{"formula": "Cd3ZnS3Se", "sg": "Pm, No. 6", "xc": "mBJ", "effective mass of electrons [m_0]": 0.23}
{"formula": "Al2CO", "sg": "I-42d", "xc": "DFT-PBEsol", "effective mass of electrons [m_0]": 0.36}
{"formula": "YNi4Sn", "sg": "Cmmm, No. 65", "xc": "DFT-PBEsol", "remark": "without LO-TO splitting", "highest optical phonon frequency at Γ [cm⁻¹]": 319}
{"formula": "TiGeAs", "sg": "P4/nmm, No. 129", "xc": "MACE-MPA-0 (machine-learned potential)", "elastic constant C44 [GPa]": 43.20, "VRH Poisson's ratio": 0.281, "aggregate compressional wave velocity VP [km/s]": 5.703, "transverse sound velocity vt of the polycrystalline aggregate [km/s]": 3.149, "ΘD (elastic) [K]": 409.5}
{"formula": "BaCa3S4", "sg": "Cmmm, No. 65", "xc": "hybrid DFT (HSE06)", "theoretical lowest direct bandgap [eV]": 3.209}
{"formula": "In2Ga2PAs3", "sg": "Pmm2", "xc": "MS-B86bl", "enthalpy of formation [eV/atom]": -0.27}
{"formula": "Be3Zn3SeTe5", "sg": "P3m1", "xc": "PET-MAD-S 1.6 (machine-learned potential)", "elastic constant C44 [GPa]": 26.70, "VRH Poisson's ratio": 0.252, "aggregate compressional wave velocity VP [km/s]": 4.218, "transverse sound velocity vt of the polycrystalline aggregate [km/s]": 2.430, "ΘD (elastic) [K]": 275.9}
{"formula": "Li3TaS3Te", "sg": "R3m, No. 160", "xc": "DFT-PBEsol", "bulk modulus B [GPa]": 11}
{"formula": "Ba2AgCu", "sg": "R3m", "xc": "DFT (LDA)", "softest optical mode frequency at q = 0 (negative if unstable) [cm⁻¹]": 47.87}
{"formula": "LiFeO2", "sg": "P2/c", "xc": "HLE16", "magnetic moment per atom [μB per atom]": 0.00}
{"formula": "Zn2Cu", "sg": "P4/nmm", "case": "on the lattice of Ag2Cu", "xc": "DFT-PBEsol", "density of electronic states g(E) within roughly 0.2 eV on either side of the Fermi level [states/eV per atom]": 0.306}
{"formula": "PbBrI", "sg": "R-3m, No. 166", "case": "under biaxial strain of +1% in the (0001) plane", "xc": "rVV10", "cell volume per atom [Å³/atom]": 39.4}
{"formula": "NaNbO3", "sg": "P4mm, No. 99", "xc": "sX-LDA", "theoretical lowest direct bandgap [eV]": 3.984, "experimental value": "NaNbO3 (Pbcm): smallest direct gap 4.45 eV (295 K, spectroscopic ellipsometry)"}
{"formula": "InGaAl4As6", "sg": "P3m1", "xc": "DFT-PBEsol", "remark": "without LO-TO splitting", "highest optical phonon frequency at Γ [cm⁻¹]": 373}
{"formula": "CsRbNa2Ti2O6", "sg": "Amm2, No. 38", "case": "under uniaxial strain of +3.6% in the [100] direction, other dimensions fixed", "xc": "MACE-MPA-0 (machine-learned potential)", "elastic strain energy [meV/atom]": 11.98, "uniaxial stress σ (positive in tension) [GPa]": 6.383}
{"formula": "Y2Sc2As3S", "sg": "Cmmm", "xc": "DFT-PBEsol", "theoretical energy band gap [eV]": 0.00}
{"formula": "Sc2SiSe", "sg": "P4/mmm, No. 123", "xc": "DFT (LDA)", "enthalpy of formation [eV/atom]": -1.26}
{"formula": "TiAg2Sb", "sg": "P4/mmm, No. 123", "xc": "HISS", "remark": "without LO-TO splitting", "highest optical phonon frequency at Γ [cm⁻¹]": 230}
{"formula": "Rb2Ag2SeTe", "sg": "P-6m2", "xc": "MACE-MPA-0 (machine-learned potential)", "cell volume per atom [Å³/atom]": 33.9}
{"formula": "Ti3MgN2", "sg": "P6_3/mmc, No. 194", "xc": "DFT-PBEsol", "softest optical mode frequency at q = 0 (negative if unstable) [cm⁻¹]": 52.20, "phonon contribution to the basal-plane electrical resistivity at room temperature [μΩ cm]": 39.90, "phonon-limited resistivity along the c axis at room temperature [μΩ cm]": 34.71, "EPC constant λ": 0.174, "average distance an electron travels between collisions at room temperature [nm]": 8.246}
{"formula": "ZrPtCuSn", "sg": "F-43m, No. 216", "xc": "hybrid DFT (HSE06)", "enthalpy of formation [eV/atom]": -0.68}
{"formula": "Al3Te2Se", "sg": "C2/m, No. 12", "xc": "DFT-PBEsol", "remark": "doubtful: the cell and its end members may not have kept one structure", "mixing enthalpy with respect to Fm-3m AlTe and Fm-3m AlSe [meV/atom]": 14.13}
{"formula": "NiMgZn5", "sg": "P4/mmm, No. 123", "xc": "MACE-MPA-0 (machine-learned potential)", "softest optical mode frequency at q = 0 (negative if unstable) [cm⁻¹]": 67.06}
{"formula": "ZnIn2Te4", "sg": "R3m", "xc": "r²SCAN+D3(BJ)", "softest optical mode frequency at q = 0 (negative if unstable) [cm⁻¹]": 19.62}